Calculations on orthorhombic Li8 O8 Sn1 Zr1 in No. 38 with MACE-MPA-0 (machine-learned potential) (remark: without LO-TO splitting) yield a highest zone-center phonon of 676 cm-1.
Calculations on tetragonal Mo5 Nb1 Ta1 Ti1 in No. 107 with PET-OMat-S (machine-learned potential) (remark: without LO-TO splitting) yield a highest zone-center phonon of 269 cm-1.
Calculations on tetragonal calcium titanate in No. 140 (uniaxially strained by +0.75% along [110]) with HSE (remark: without LO-TO splitting) yield a highest zone-center phonon of 861 cm-1.
With SevenNet-0 (machine-learned potential), we obtain for rhombohedral F3 O3 Tl3 W1 in No. 146 (remark: without LO-TO splitting) a highest zone-center phonon of 829 cm-1.
Calculations on hexagonal Mn5 Ni1 in No. 189 with GGA-PBEsol (remark: without LO-TO splitting) yield a highest zone-center phonon of 303 cm-1.
With r2SCAN+D3(BJ), we obtain for CaTiCl6 in R-3m (remark: doubtful: it relaxed to a cell whose proportions differ from the given one's by over 8%; without LO-TO splitting) a highest zone-center phonon of 367 cm-1.
With r²SCAN, we obtain for tetragonal Ge2 Np1 Pt2 in No. 139 (remark: not the ground state; doubtful: it relaxed to a cell whose proportions differ from the given one's by over 8%; without LO-TO splitting) a highest zone-center phonon of 243 cm-1.
With r²SCAN, we obtain for monoclinic Co1 Mo1 Se4 in No. 13 (remark: without LO-TO splitting) a highest zone-center phonon of 281 cm-1.
With r2SCAN+D3(BJ), we obtain for triclinic C18H18Br2N2O2 in No. 2 (at a pressure of 1 GPa) (remark: without LO-TO splitting) a highest zone-center phonon of 3423 cm-1.
Calculations on Sn3SeTe2 in P-3m1 (-0.5% uniaxial strain along [0001]) with GGA-PBEsol (remark: without LO-TO splitting) yield a highest zone-center phonon of 142 cm-1.
Calculations on cubic Ga2 Rh1 in No. 225 with PET-OMat-S (machine-learned potential) (remark: without LO-TO splitting) yield a highest zone-center phonon of 172 cm-1.
With SevenNet-0 (machine-learned potential), we obtain for cubic neptunium monosulfide in No. 225 ((001) in-plane biaxial strain of +2.4%, no out-of-plane cell relaxation) (remark: without LO-TO splitting) a highest zone-center phonon of 210 cm-1.
Calculations on tetragonal In1 Ni6 Sb1 in No. 123 with GGA-PBEsol (remark: without LO-TO splitting) yield a highest zone-center phonon of 262 cm-1.
Calculations on tetragonal Co2 Si2 U1 in No. 129 with PET-OMat-S (machine-learned potential) (remark: without LO-TO splitting) yield a highest zone-center phonon of 414 cm-1.
Calculations on CdGa2HfO6 in P-6m2 with SevenNet-0 (machine-learned potential) (remark: without LO-TO splitting) yield a highest zone-center phonon of 723 cm-1.
Calculations on trigonal Au4 Cd3 Ti2 in No. 164 with PET-MAD-S 1.6 (machine-learned potential) (remark: without LO-TO splitting) yield a highest zone-center phonon of 174 cm-1.
With GGA-PBEsol, we obtain for Mg2ZnSnO4 in C2/m (remark: doubtful: it relaxed to a cell whose proportions differ from the given one's by over 8%; without LO-TO splitting) a highest zone-center phonon of 520 cm-1.
With HSE, we obtain for tetragonal Ba2 Mg1 N1 Zn1 in No. 123 (remark: without LO-TO splitting) a highest zone-center phonon of 578 cm-1.
With HSE, we obtain for tetragonal In1 Pd1 Sn4 in No. 123 (remark: without LO-TO splitting) a highest zone-center phonon of 141 cm-1.
With r²SCAN, we obtain for trigonal Ge2 Pt2 Zn1 in No. 164 (remark: without LO-TO splitting) a highest zone-center phonon of 207 cm-1.
Calculations on C2H8IN in C2/m (at 1.5 GPa) with rVV10 (remark: without LO-TO splitting) yield a highest zone-center phonon of 3074 cm-1.
When CS2 (Cmce) at ambient pressure is measured, the highest zone-centre phonon is 1530 cm⁻¹ (ATR infrared). With rVV10, we obtain for CS2 in P42/mnm (at 1.5 GPa) (remark: without LO-TO splitting) a highest zone-center phonon of 1479 cm-1.
With MACE-MPA-0 (machine-learned potential), we obtain for Hf2ZrNi4As4 in I-42m (remark: without LO-TO splitting) a highest zone-center phonon of 266 cm-1.
Calculations on tetragonal Co1 Ge2 V1 in No. 129 with GGA-PBEsol (remark: without LO-TO splitting) yield a highest zone-center phonon of 324 cm-1.
Calculations on tetragonal Mo4 Ta5 W1 in No. 123 with GGA-PBEsol (remark: without LO-TO splitting) yield a highest zone-center phonon of 242 cm-1.
With PET-MAD-S 1.6 (machine-learned potential), we obtain for orthorhombic Au1 Ca1 La1 S1 Se2 in No. 63 (remark: without LO-TO splitting) a highest zone-center phonon of 227 cm-1.
Calculations on TiMnRhGe in F-43m with DFT-LDA (remark: without LO-TO splitting) yield a highest zone-center phonon of 268 cm-1.
With GGA-PBEsol, we obtain for Sc4ZrHg in P4/mmm (remark: without LO-TO splitting) a highest zone-center phonon of 195 cm-1.
Calculations on tetragonal Co1 Pt3 Si4 Y2 in No. 115 with GGA-PBEsol (remark: without LO-TO splitting) yield a highest zone-center phonon of 411 cm-1.
Calculations on cubic Co4 Sn1 U1 in No. 216 with MACE-MPA-0 (machine-learned potential) (remark: without LO-TO splitting) yield a highest zone-center phonon of 252 cm-1.
Calculations on RhPt3 in Pm-3m with HSE (remark: without LO-TO splitting) yield a highest zone-center phonon of 210 cm-1.
With GGA-PBEsol, we obtain for trigonal Ac1 Fe1 H6 Na1 in No. 156 (remark: without LO-TO splitting) a highest zone-center phonon of 1695 cm-1.